Simulation summary

Q: What does HSE12s give for hexagonal close-packed metallic lithium?
A: The elastic tensor component C$_{13}$ is 4.07 GPa, the elastic tensor component C$_{33}$ is 30.43 GPa, the elastic tensor component C$_{44}$ is 3.65 GPa, the Poisson's ratio ν$_{H}$ in the Hill approximation is 0.314, the longitudinal sound velocity v$_{l}$ (polycrystalline) is 6.110 km s⁻¹ and the transverse wave speed c$_{T}$ in a polycrystalline solid is 3.180 km s⁻¹.
Measurements on Li (bcc, Im-3m) find a Poisson's ratio of 0.36 (298 K) and a longitudinal speed of sound of 6030 m/s (293 K). Measurements on Li (phase not stated) find a transverse speed of sound of 2820 m/s (83 K).

Task: estimate the DFT-PBEsol result for BeCdSe$_{2}$ in I$\bar{4}$2d, No. 122.
Answer: elastic tensor component C$_{13}$ 51.37 GPa, elastic tensor component C$_{33}$ 79.84 GPa, elastic tensor component C$_{44}$ 38.41 GPa, Poisson's ratio ν$_{H}$ in the Hill approximation 0.303, longitudinal sound velocity v$_{l}$ (polycrystalline) 4.402 km s⁻¹ and transverse wave speed c$_{T}$ in a polycrystalline solid 2.339 km s⁻¹

Task: estimate the AM05 result for Cs2AgCuTe2 in P-6m2.
Answer: elastic tensor component C$_{13}$ 12.98 GPa, elastic tensor component C$_{33}$ 37.50 GPa, elastic tensor component C$_{44}$ 13.53 GPa, Poisson's ratio ν$_{H}$ in the Hill approximation 0.265, longitudinal sound velocity v$_{l}$ (polycrystalline) 3.079 km s⁻¹ and transverse wave speed c$_{T}$ in a polycrystalline solid 1.740 km s⁻¹

Q: What does DFT-PBEsol give for Mn4PtPd2Ni3 in P4mm?
A: The elastic tensor component C$_{13}$ is 166.8 GPa, the elastic tensor component C$_{33}$ is 184.0 GPa, the elastic tensor component C$_{44}$ is 106.1 GPa, the largest local magnetic moment (spin contribution) is 3.669 μB, the Poisson's ratio ν$_{H}$ in the Hill approximation is 0.367 and the longitudinal sound velocity v$_{l}$ (polycrystalline) is 4.855 km s⁻¹.

Task: estimate the DFT (r2SCAN) result for CrAl in P4/nmm, No. 129.
Answer: elastic tensor component C$_{13}$ 119.5 GPa, elastic tensor component C$_{33}$ 234.2 GPa, elastic tensor component C$_{44}$ 152.2 GPa, Poisson's ratio ν$_{H}$ in the Hill approximation 0.221, longitudinal sound velocity v$_{l}$ (polycrystalline) 8.027 km s⁻¹ and transverse wave speed c$_{T}$ in a polycrystalline solid 4.804 km s⁻¹

Task: estimate the DFT-PBEsol result for Ru$_{2}$Co$_{3}$PtAl$_{6}$ in P4/mmm, No. 123.
Answer: elastic tensor component C$_{13}$ 140.8 GPa, elastic tensor component C$_{33}$ 338.2 GPa, elastic tensor component C$_{44}$ 124.4 GPa, largest local magnetic moment (spin contribution) 0.251 μB, Poisson's ratio ν$_{H}$ in the Hill approximation 0.283 and longitudinal sound velocity v$_{l}$ (polycrystalline) 6.403 km s⁻¹

Q: What does DFT-PBEsol give for BeCd$_{3}$S$_{2}$Se$_{2}$ in R3m, No. 160?
A: The elastic tensor component C$_{13}$ is 44.41 GPa, the elastic tensor component C$_{33}$ is 117.4 GPa, the elastic tensor component C$_{44}$ is 15.87 GPa, the Poisson's ratio ν$_{H}$ in the Hill approximation is 0.359, the longitudinal sound velocity v$_{l}$ (polycrystalline) is 4.128 km s⁻¹ and the transverse wave speed c$_{T}$ in a polycrystalline solid is 1.934 km s⁻¹.

Q: What does DFT (r2SCAN) give for NiCo$_{6}$Al in P4/mmm, No. 123?
A: The elastic tensor component C$_{13}$ is 156.1 GPa, the elastic tensor component C$_{33}$ is 254.3 GPa, the elastic tensor component C$_{44}$ is 141.0 GPa, the largest local magnetic moment (spin contribution) is 2.027 μB and the Poisson's ratio ν$_{H}$ in the Hill approximation is 0.329.

Task: estimate the DFT (r2SCAN) result for Sn$_{2}$SiGeO$_{8}$ in I$\bar{4}$m2, No. 119.
Answer: elastic tensor component C$_{13}$ 146.2 GPa, elastic tensor component C$_{33}$ 444.6 GPa, elastic tensor component C$_{44}$ 78.08 GPa, Poisson's ratio ν$_{H}$ in the Hill approximation 0.318, longitudinal sound velocity v$_{l}$ (polycrystalline) 7.549 km s⁻¹ and transverse wave speed c$_{T}$ in a polycrystalline solid 3.900 km s⁻¹

Task: estimate the DFT-PBEsol result for MnCo2Ni in P4/mmm (remark: not the ground state; doubtful).
Answer: elastic tensor component C$_{13}$ 211.4 GPa, elastic tensor component C$_{33}$ 412.6 GPa, elastic tensor component C$_{44}$ 195.4 GPa, Poisson's ratio ν$_{H}$ in the Hill approximation 0.271, longitudinal sound velocity v$_{l}$ (polycrystalline) 7.077 km s⁻¹ and transverse wave speed c$_{T}$ in a polycrystalline solid 3.969 km s⁻¹

Q: What does HISS give for TaPd2Au in I4/mmm (on the lattice of TaPd2Cu)?
A: The elastic tensor component C$_{13}$ is 285.4 GPa, the elastic tensor component C$_{33}$ is 452.1 GPa, the elastic tensor component C$_{44}$ is 164.0 GPa, the Poisson's ratio ν$_{H}$ in the Hill approximation is 0.352, the longitudinal sound velocity v$_{l}$ (polycrystalline) is 5.327 km s⁻¹ and the transverse wave speed c$_{T}$ in a polycrystalline solid is 2.543 km s⁻¹.

Task: estimate the r²SCAN+D3(BJ) result for Al3Se2S in P3m1.
Answer: elastic tensor component C$_{13}$ 9.28 GPa, elastic tensor component C$_{33}$ 33.24 GPa, elastic tensor component C$_{44}$ 8.32 GPa and Poisson's ratio ν$_{H}$ in the Hill approximation 0.248

Q: What does DFT-PBEsol give for Al2SnTe in I-42d (on the lattice of Al2SnSe)?
A: The elastic tensor component C$_{13}$ is 64.16 GPa, the elastic tensor component C$_{33}$ is 96.40 GPa, the elastic tensor component C$_{44}$ is 29.52 GPa, the Poisson's ratio ν$_{H}$ in the Hill approximation is 0.363, the longitudinal sound velocity v$_{l}$ (polycrystalline) is 4.735 km s⁻¹ and the transverse wave speed c$_{T}$ in a polycrystalline solid is 2.194 km s⁻¹.

Q: What does DFT (r2SCAN) give for Rb$_{2}$CaCl$_{2}$I$_{2}$ in I4/mmm, No. 139?
A: The elastic tensor component C$_{13}$ is 5.83 GPa, the elastic tensor component C$_{33}$ is 27.94 GPa, the elastic tensor component C$_{44}$ is 4.59 GPa, the Poisson's ratio ν$_{H}$ in the Hill approximation is 0.279, the longitudinal sound velocity v$_{l}$ (polycrystalline) is 2.947 km s⁻¹ and the transverse wave speed c$_{T}$ in a polycrystalline solid is 1.632 km s⁻¹.

Task: estimate the hybrid DFT (HSE06) result for L10 FeAu.
Answer: elastic tensor component C$_{13}$ 107.6 GPa, elastic tensor component C$_{33}$ 153.3 GPa, elastic tensor component C$_{44}$ 9.52 GPa, largest local magnetic moment (spin contribution) 3.397 μB, Poisson's ratio ν$_{H}$ in the Hill approximation 0.419 and longitudinal sound velocity v$_{l}$ (polycrystalline) 3.196 km s⁻¹
Measurements on FeAu (P4/mmm) find an ordered moment of 2.5 μB (film, for Fe).

Q: What does DFT (r2SCAN) give for CaZn$_{2}$Ga in R$\bar{3}$m, No. 166 (at the lattice parameters of CaCu$_{2}$Ga)?
A: The elastic tensor component C$_{13}$ is 43.68 GPa, the elastic tensor component C$_{33}$ is 76.30 GPa, the elastic tensor component C$_{44}$ is 27.72 GPa, the Poisson's ratio ν$_{H}$ in the Hill approximation is 0.309, the longitudinal sound velocity v$_{l}$ (polycrystalline) is 4.581 km s⁻¹ and the transverse wave speed c$_{T}$ in a polycrystalline solid is 2.408 km s⁻¹.

Q: What does DFT (r2SCAN) give for Hf$_{3}$V$_{3}$GeSi$_{2}$ in P$\bar{6}$2m, No. 189?
A: The elastic tensor component C$_{13}$ is 102.7 GPa, the elastic tensor component C$_{33}$ is 231.1 GPa, the elastic tensor component C$_{44}$ is 130.3 GPa, the largest local magnetic moment (spin contribution) is 1.532 μB, the Poisson's ratio ν$_{H}$ in the Hill approximation is 0.216 and the longitudinal sound velocity v$_{l}$ (polycrystalline) is 5.558 km s⁻¹.

Q: What does DFT (r2SCAN) give for Ir$_{8}$Fe in I4/mmm, No. 139?
A: The elastic tensor component C$_{13}$ is 235.2 GPa, the elastic tensor component C$_{33}$ is 553.2 GPa, the elastic tensor component C$_{44}$ is 242.4 GPa, the largest local magnetic moment (spin contribution) is 3.087 μB, the Poisson's ratio ν$_{H}$ in the Hill approximation is 0.250 and the longitudinal sound velocity v$_{l}$ (polycrystalline) is 5.413 km s⁻¹.

Task: estimate the DFT (r2SCAN) result for Au$_{3}$Cu in I4/mmm, No. 139.
Answer: elastic tensor component C$_{13}$ 142.0 GPa, elastic tensor component C$_{33}$ 181.4 GPa, elastic tensor component C$_{44}$ 33.93 GPa and Poisson's ratio ν$_{H}$ in the Hill approximation 0.447

Q: What does DFT (r2SCAN) give for RbMgSb in P4/nmm, No. 129?
A: The elastic tensor component C$_{13}$ is 12.92 GPa, the elastic tensor component C$_{33}$ is 31.91 GPa, the elastic tensor component C$_{44}$ is 9.12 GPa, the Poisson's ratio ν$_{H}$ in the Hill approximation is 0.244, the longitudinal sound velocity v$_{l}$ (polycrystalline) is 3.311 km s⁻¹ and the transverse wave speed c$_{T}$ in a polycrystalline solid is 1.925 km s⁻¹.

Task: estimate the DFT-PBEsol result for Mg$_{2}$TiPb in P4/mmm, No. 123 (at the lattice parameters of Mg$_{2}$TiHg).
Answer: elastic tensor component C$_{13}$ 51.27 GPa, elastic tensor component C$_{33}$ 149.5 GPa, elastic tensor component C$_{44}$ 62.24 GPa, Poisson's ratio ν$_{H}$ in the Hill approximation 0.247, longitudinal sound velocity v$_{l}$ (polycrystalline) 4.914 km s⁻¹ and transverse wave speed c$_{T}$ in a polycrystalline solid 2.848 km s⁻¹

Q: What does DFT (r2SCAN) give for VIr in P4/mmm, No. 123 (at the lattice parameters of VCu)?
A: The elastic tensor component C$_{13}$ is 329.8 GPa, the elastic tensor component C$_{33}$ is 539.2 GPa, the elastic tensor component C$_{44}$ is 168.3 GPa, the Poisson's ratio ν$_{H}$ in the Hill approximation is 0.358, the longitudinal sound velocity v$_{l}$ (polycrystalline) is 6.320 km s⁻¹ and the transverse wave speed c$_{T}$ in a polycrystalline solid is 2.974 km s⁻¹.

Task: estimate the DFT-PBEsol result for Rb$_{3}$NbO$_{4}$ in I$\bar{4}$2m, No. 121.
Answer: elastic tensor component C$_{13}$ 27.44 GPa, elastic tensor component C$_{33}$ 39.50 GPa, elastic tensor component C$_{44}$ 11.13 GPa, Poisson's ratio ν$_{H}$ in the Hill approximation 0.371, longitudinal sound velocity v$_{l}$ (polycrystalline) 3.476 km s⁻¹ and transverse wave speed c$_{T}$ in a polycrystalline solid 1.575 km s⁻¹

Q: What does DFT-PBEsol give for MnIr$_{8}$ in I4/mmm, No. 139?
A: The elastic tensor component C$_{13}$ is 237.3 GPa, the elastic tensor component C$_{33}$ is 587.5 GPa, the elastic tensor component C$_{44}$ is 276.7 GPa, the largest local magnetic moment (spin contribution) is 2.125 μB, the Poisson's ratio ν$_{H}$ in the Hill approximation is 0.232 and the longitudinal sound velocity v$_{l}$ (polycrystalline) is 5.580 km s⁻¹.

Task: estimate the SG4 result for NbCu$_{2}$ in I4/mmm, No. 139.
Answer: elastic tensor component C$_{13}$ 147.4 GPa, elastic tensor component C$_{33}$ 216.3 GPa, elastic tensor component C$_{44}$ 111.8 GPa, Poisson's ratio ν$_{H}$ in the Hill approximation 0.342, longitudinal sound velocity v$_{l}$ (polycrystalline) 5.297 km s⁻¹ and transverse wave speed c$_{T}$ in a polycrystalline solid 2.597 km s⁻¹

Q: What does hybrid DFT (HSE06) give for CsRhS2 in R3m?
A: The elastic tensor component C$_{13}$ is 36.07 GPa, the elastic tensor component C$_{33}$ is 110.4 GPa, the elastic tensor component C$_{44}$ is 29.64 GPa, the Poisson's ratio ν$_{H}$ in the Hill approximation is 0.267, the longitudinal sound velocity v$_{l}$ (polycrystalline) is 4.648 km s⁻¹ and the transverse wave speed c$_{T}$ in a polycrystalline solid is 2.622 km s⁻¹.

Task: estimate the DFT-PBEsol result for PuRu3B2 in P6/mmm.
Answer: elastic tensor component C$_{13}$ 161.8 GPa, elastic tensor component C$_{33}$ 429.5 GPa, elastic tensor component C$_{44}$ 132.4 GPa, largest local magnetic moment (spin contribution) 4.487 μB, Poisson's ratio ν$_{H}$ in the Hill approximation 0.285 and longitudinal sound velocity v$_{l}$ (polycrystalline) 5.788 km s⁻¹

Task: estimate the DFT-PBEsol result for Fe2InN in P63/mmc.
Answer: elastic tensor component C$_{13}$ 110.3 GPa, elastic tensor component C$_{33}$ 278.9 GPa, elastic tensor component C$_{44}$ 69.85 GPa, largest local magnetic moment (spin contribution) 0.845 μB, Poisson's ratio ν$_{H}$ in the Hill approximation 0.305 and longitudinal sound velocity v$_{l}$ (polycrystalline) 5.842 km s⁻¹

Task: estimate the DFT (r2SCAN) result for V2CrMo in P4/mmm.
Answer: elastic tensor component C$_{13}$ 155.6 GPa, elastic tensor component C$_{33}$ 388.4 GPa, elastic tensor component C$_{44}$ 32.20 GPa, Poisson's ratio ν$_{H}$ in the Hill approximation 0.388, longitudinal sound velocity v$_{l}$ (polycrystalline) 6.279 km s⁻¹ and transverse wave speed c$_{T}$ in a polycrystalline solid 2.688 km s⁻¹

Q: What does DFT-PBEsol give for LiPtPd2 in P4/mmm?
A: The elastic tensor component C$_{13}$ is 147.6 GPa, the elastic tensor component C$_{33}$ is 232.6 GPa, the elastic tensor component C$_{44}$ is 97.80 GPa, the Poisson's ratio ν$_{H}$ in the Hill approximation is 0.326, the longitudinal sound velocity v$_{l}$ (polycrystalline) is 4.522 km s⁻¹ and the transverse wave speed c$_{T}$ in a polycrystalline solid is 2.298 km s⁻¹.

Task: estimate the DFT-PBEsol result for Pt$_{5}$Mn in P4/mmm, No. 123 (remark: not the ground state).
Answer: elastic tensor component C$_{13}$ 198.9 GPa, elastic tensor component C$_{33}$ 332.6 GPa, elastic tensor component C$_{44}$ 84.17 GPa, largest local magnetic moment (spin contribution) 3.483 μB, Poisson's ratio ν$_{H}$ in the Hill approximation 0.357 and longitudinal sound velocity v$_{l}$ (polycrystalline) 4.231 km s⁻¹

Q: What does rev-vdW-DF2 give for Al$_{2}$SeS in R3m, No. 160?
A: The elastic tensor component C$_{13}$ is 10.58 GPa, the elastic tensor component C$_{33}$ is 35.84 GPa, the elastic tensor component C$_{44}$ is 8.97 GPa and the Poisson's ratio ν$_{H}$ in the Hill approximation is 0.251.